{"formula": "cubic Al4AsN3", "sg": "P-43m", "xc": "rSCAN", "computed band gap [eV]": 0.0}
{"formula": "triclinic ordered HfSnSe0.5S3.5", "sg": "P1", "case": "+1.5% (001) biaxial strain", "xc": "PBEsol", "strain-induced change in total energy [meV atom⁻¹]": 3.688, "avg. in-plane stress (+ = tension) [GPa]": 1.992}
{"formula": "tetragonal InNaO", "sg": "P4/mmm", "xc": "CHGNet 0.3.0 (machine-learned potential)", "cell volume per atom [Å³ per atom]": 18}
{"formula": "InBN2", "sg": "P-62m", "xc": "r²SCAN+rVV10", "remark": "doubtful", "reciprocal of the direction-averaged inverse hole effective mass [m_0]": 0.696}
{"formula": "4H-germanium", "sg": "P6_3/mmc", "case": "ε_biax = +2.25% in the (0001) plane, all other strains zero", "xc": "Tersoff (force field)", "softest optical mode frequency at q = 0 (negative if unstable) [cm^-1]": 72.62}
{"formula": "tetragonal Sr2TiRuO6", "sg": "P4/mmm", "case": "-3% (001) biaxial strain", "xc": "PET-OMat-S (machine-learned potential)", "cell volume per atom [Å³ per atom]": 12}
{"formula": "NiCdO4", "sg": "Amm2", "xc": "rev-vdW-DF2", "density of states within about 0.2 eV of the Fermi energy [states/eV per atom]": 0.509, "spin polarization near the Fermi level [%]": -15.01, "largest on-site spin moment [Bohr magnetons]": 0.164}
{"formula": "MnFe2PtB2", "sg": "Cmm2", "xc": "r2SCAN", "remark": "doubtful", "cell volume per atom [Å³ per atom]": 10}
{"formula": "monoclinic LaAu3SiAl", "sg": "P2/m", "case": "uniaxially strained by -3% along [100]", "xc": "PBEsol", "density of states within about 0.2 eV of the Fermi energy [states/eV per atom]": 0.357, "strain-induced change in total energy [meV atom⁻¹]": 7.577, "uniaxial stress (+ tensile, − compressive) [GPa]": -4.255}
{"formula": "monoclinic ZnReS4", "sg": "P2/m", "case": "pressure: 6 GPa", "xc": "SevenNet-l3i5 (machine-learned potential)", "remark": "doubtful: it relaxed to a cell whose proportions differ from the given one's by over 8%", "cell volume per atom [Å³ per atom]": 16}
{"formula": "orthorhombic caustic soda", "sg": "Pbcm", "case": "+0.75% (010) biaxial strain", "xc": "mBJ", "conduction-band effective mass [m_0]": 0.59}
{"formula": "hexagonal Ce2Ru3Pt3B4", "sg": "P6/mmm", "xc": "PBEsol", "a [Å]": 5.657, "unit-cell edge length c [Å]": 5.821, "mass density [g/cm3]": 12.47, "nearest-neighbor distance averaged over all atoms [Å]": 2.264, "shortest Ce nearest-neighbour distance [Å]": 2.708, "maximum first-shell bond length around cerium [Å]": 2.708}
{"formula": "orthorhombic CoVO2F2", "sg": "Ama2", "xc": "r2SCAN", "magnetic moment [μ_B/atom]": 0.3}
{"formula": "rhombohedral Zr5C2O3", "sg": "R-3m", "case": "with the lattice vectors of Zr5C2N3", "xc": "PBEsol", "density of states within about 0.2 eV of the Fermi energy [states/eV per atom]": 0.415}
{"formula": "tetragonal terbium monophosphide", "sg": "I4/mmm", "xc": "r2SCAN", "magnetic moment [μ_B/atom]": 0.0}
{"formula": "rhombohedral TiSiC2", "sg": "R3m", "xc": "PBE", "reciprocal of the direction-averaged inverse hole effective mass [m_0]": 1.408}
{"formula": "Sn2SiGeO8", "sg": "Cmmm", "case": "at 8 GPa", "xc": "LDA", "reciprocal of the direction-averaged inverse hole effective mass [m_0]": 1.349}
{"formula": "tetragonal Bi2Pd", "case": "+1.2% (001) biaxial strain", "xc": "LDA", "cell volume per atom [Å³ per atom]": 24, "experimental value": "unstrained Bi2Pd (I4/mmm): volume = 24.46 Å³/atom (diffraction)"}
{"formula": "anatase-type tin(IV) oxide", "case": "uniaxially strained by -2% along [110]", "xc": "PBEsol", "a [Å]": 3.996, "unit-cell edge length c [Å]": 10.32, "mass density [g/cm3]": 6.075, "nearest-neighbor distance averaged over all atoms [Å]": 2.058, "shortest Sn nearest-neighbour distance [Å]": 2.058, "maximum first-shell bond length around tin [Å]": 2.088, "experimental value": "unstrained SnO2 (P42/mnm): density = 7 g/cm³ (288 to 298 K)"}
{"formula": "TaWS2Se2", "sg": "P3m1", "xc": "PBE+D3(BJ)", "formation enthalpy [eV per atom]": -0.8}
{"formula": "rhombohedral TiRuO3", "sg": "R3c", "xc": "PBEsol", "cell volume per atom [Å³ per atom]": 10}
{"formula": "cubic ordered Ta0.25Nb0.75", "sg": "Fm-3m", "case": "ε_biax = +2% in the (001) plane, all other strains zero", "xc": "LDA", "density of states within about 0.2 eV of the Fermi energy [states/eV per atom]": 1.520, "mean magnitude of the group velocity on the Fermi surface [10⁵ m/s]": 5.148}
{"formula": "rhombohedral Zr3Mn3Bi2", "sg": "R32", "case": "FM spin arrangement", "xc": "LDA (VWN)", "magnetic moment [μ_B/atom]": 0.7}
{"formula": "rhombohedral Na2CdSe2O6", "sg": "R-3m", "xc": "r2SCAN", "cell volume per atom [Å³ per atom]": 15}
{"formula": "tetragonal ordered BaZr0.5Ti0.5O3", "sg": "P4/mmm", "xc": "PET-OMAD-S (machine-learned potential)", "cell volume per atom [Å³ per atom]": 14}
{"formula": "orthorhombic Zr2VRu3Si3", "sg": "Amm2", "case": "+2.4% (001) biaxial strain", "xc": "PBE", "magnetic moment [μ_B/atom]": 0.1}
{"formula": "NaCsClI", "sg": "P4/mmm", "xc": "PBEsol", "cell volume per atom [Å³ per atom]": 43}
{"formula": "orthorhombic sodium lanthanum titanate", "sg": "Amm2", "case": "ε_biax = +2.4% in the (010) plane, all other strains zero", "xc": "PBEsol", "conduction-band effective mass [m_0]": 0.97}
{"formula": "beta-tridymite SiO2", "sg": "P63/mmc", "xc": "Vashishta (force field)", "cell volume per atom [Å³ per atom]": 17, "experimental value": "volume = 15.23 Å³/atom (diffraction)"}
{"formula": "monoclinic ordered Zr0.25Ti0.75O2", "sg": "Cm", "xc": "PBE", "a [Å]": 12.57, "unit-cell parameter b [Å]": 3.827, "unit-cell edge length c [Å]": 6.733, "mass density [g/cm3]": 3.891, "nearest-neighbor distance averaged over all atoms [Å]": 1.892, "β (conventional cell) [degrees]": 107.0}
{"formula": "α-potassium acid fluoride", "sg": "I4/mcm", "case": "uniaxially strained by -1.5% along [110]", "xc": "PBEsol", "strain averaged over the two transverse directions [%]": 0.346}
{"formula": "tetragonal YAgOS", "sg": "I-4m2", "xc": "RPBE", "cell volume per atom [Å³ per atom]": 19}